First-principles data

Task: estimate the B3LYP result for Ba3Sr5Ti8O24 (P4/mmm).
Answer: theoretical band gap E_g 3.52 eV

Task: estimate the r2SCAN meta-GGA result for CoPd3In2 (Cm) (on the lattice of CoCu3In2).
Answer: D(E) averaged from about 0.4 eV below to about 0.4 eV above E_F 0.455 states/eV per atom, near-E_F spin polarization -25.81 % and largest atomic spin magnetic moment 1.682 μB

Q: What does r2SCAN meta-GGA give for Ca3BaSe4 (I4/mmm)?
A: The conduction-band effective mass is 0.42 mₑ.

Q: What does GFN1-xTB (tight binding) give for Cu7Zn (Fm-3m)?
A: The v_L (polycrystal) is 3.193 km s⁻¹, the transverse elastic wave velocity in the polycrystal is 1.141 km s⁻¹ and the Debye characteristic temperature from elastic data is 158.7 K.

Q: What does DFT-LDA give for W4HfSi3C8 (P3m1) (biaxial ε_∥ = +3%, (0001) plane)?
A: The D(E) averaged from about 0.4 eV below to about 0.4 eV above E_F is 0.499 states/eV per atom.

Q: What does HISS give for VRh (P4/mmm) (+1.12% shear strain between [110] and [001])?
A: The theoretical band gap E_g is 0.00 eV.

Q: What does r2SCAN meta-GGA give for TiTa5Al2 (P-4m2)?
A: The formation energy is -0.16 eV atom⁻¹.

Q: What does PET-OMAD-S (machine-learned potential) give for MgInAlTe4 (I-4) (remark: without LO-TO splitting)?
A: The ω_max(Γ) is 319 cm-1.

Q: What does HSE06+D3(BJ) give for C14H9I (Pnma) (under 6 GPa pressure) (remark: doubtful: the cell isn't fully relaxed)?
A: The atomic volume is 8.9 Å^3/atom.
Experimentally, C14H9I (Pnma) at ambient pressure has a volume of 11.48 Å³/atom (293 K, diffraction).

Q: What does MACE-MPA-0 (machine-learned potential) give for Ti2TaSi2C5 (P3m1)?
A: The atomic volume is 12.3 Å^3/atom.

Task: estimate the WC result for Al3Te2Se2 (C2/m) (biaxial ε_∥ = +0.75%, (100) plane).
Answer: D(E) averaged from about 0.2 eV below to about 0.2 eV above E_F 0.219 states/eV per atom, energy relative to the unstrained structure 0.966 meV per atom and average in-plane stress (σ_xx + σ_yy)/2 (tensile > 0) 0.807 GPa

Q: What does DFT (PBEsol) give for WUN4 (P4/mmm) (biaxial ε_∥ = +1%, (001) plane)?
A: The atomic volume is 10.9 Å^3/atom.

Q: What does DFT (PBEsol) give for Zr2Cu4Te5S (Cm) (biaxial ε_∥ = +4.5%, (001) plane)?
A: The energy relative to the unstrained structure is 26.15 meV per atom and the average in-plane stress (σ_xx + σ_yy)/2 (tensile > 0) is 3.780 GPa.

Task: estimate the HSE06+D3 result for 3R-WS2 (ε = +1.5% along [1-100], all other strain components zero).
Answer: mean nearest-neighbour distance 2.393 Å, shortest S–X distance (X in the first shell) 2.393 Å and distance from sulfur to the furthest atom in its first coordination sphere 2.404 Å

Q: What does HSE06 hybrid DFT give for GaPd2Ti2Sb (Ama2) (under 2.5 GPa pressure)?
A: The theoretical direct band gap is 0.911 eV.

Q: What does vdW-DF give for LaSeO (Cmce)?
A: The formation energy is -2.76 eV atom⁻¹.

Q: What does DFT (PBEsol) give for NiPt2Ru3 (C2/m)?
A: The D(E) averaged from about 0.2 eV below to about 0.2 eV above E_F is 1.210 states/eV per atom, the G_VRH is 163.3 GPa, the Hill Young's modulus E_H is 415.7 GPa, the Hill-averaged Poisson ratio is 0.273, the v_L (polycrystal) is 5.814 km s⁻¹ and the transverse elastic wave velocity in the polycrystal is 3.251 km s⁻¹.

Q: What does HSE06 hybrid DFT give for ZnAu2Sc (Fm-3m)?
A: The D(E) averaged from about 0.2 eV below to about 0.2 eV above E_F is 0.396 states/eV per atom and the mean carrier speed at the Fermi energy is 9.266 10⁵ m/s.

Q: What does TPSS give for elpasolite BiAgCs2Br6 (biaxial ε_∥ = +2%, (111) plane)?
A: The atomic volume is 38.3 Å^3/atom.

Task: estimate the DFT (PBEsol) result for BiMg2KRbSb (Amm2).
Answer: atomic volume 33.3 Å^3/atom

Task: estimate the PET-MAD-S 1.6 (machine-learned potential) result for AuCdSb (P213) (remark: without LO-TO splitting).
Answer: ω_max(Γ) 145 cm-1

Task: estimate the WC result for delta-VPO5 (uniaxial [001] strain of +2%).
Answer: atomic volume 12.4 Å^3/atom
In experiments on unstrained VPO5 (Pnma), the volume is 11.87 Å³/atom (diffraction).

Task: estimate the r²SCAN+D3(BJ) result for Ti2Mo2SSe7 (P3m1).
Answer: cell length a 3.367 Å, c 25.51 Å, ρ 5.784 g/cm3 and mean nearest-neighbour distance 2.522 Å

Task: estimate the HISS+SOC result for GaIn2La3 (P-3m1) (biaxial ε_∥ = -0.8%, (11-20) plane).
Answer: theoretical band gap E_g 0.00 eV

Q: What does TM give for Al3Au4La (P4/mmm)?
A: The theoretical band gap E_g is 0.00 eV.

Q: What does r2SCAN meta-GGA give for CoFe7 (Fm-3m)?
A: The cell length a is 7.254 Å, the ρ is 7.828 g/cm3 and the mean nearest-neighbour distance is 2.565 Å.

Q: What does vdW-DF give for Al3GaPd4La2 (P-4m2) (uniaxial [001] strain of -1.2%)?
A: The D(E) averaged from about 0.2 eV below to about 0.2 eV above E_F is 0.646 states/eV per atom.

Q: What does GFN1-xTB (tight binding) give for GeSi5 (P3m1) (+1.2% uniaxial strain along [11-20])?
A: The theoretical band gap E_g is 0.27 eV.

Task: estimate the DFT (PBEsol) result for TiTaNb (P3m1).
Answer: D(E) averaged from about 0.2 eV below to about 0.2 eV above E_F 1.487 states/eV per atom, mean carrier speed at the Fermi energy 2.881 10⁵ m/s, G_VRH 49.47 GPa, Hill Young's modulus E_H 135.1 GPa, c11 230.3 GPa and c12 147.1 GPa

Q: What does DFT (PBEsol) give for CsGeSb (P63mc) (remark: without LO-TO splitting)?
A: The ω_max(Γ) is 207 cm-1.

Q: What does v2-sregTM give for Mo2VHfN2 (Amm2)?
A: The D(E) averaged from about 0.2 eV below to about 0.2 eV above E_F is 0.686 states/eV per atom.

Q: What does r2SCAN meta-GGA give for Sn2Ag3Ni3 (P4mm) (biaxial ε_∥ = -2.4%, (001) plane)?
A: The cell length a is 3.998 Å, the c is 7.809 Å, the ρ is 9.807 g/cm3, the mean nearest-neighbour distance is 2.658 Å, the shortest Ag–X distance (X in the first shell) is 2.761 Å and the distance from silver to the furthest atom in its first coordination sphere is 3.136 Å.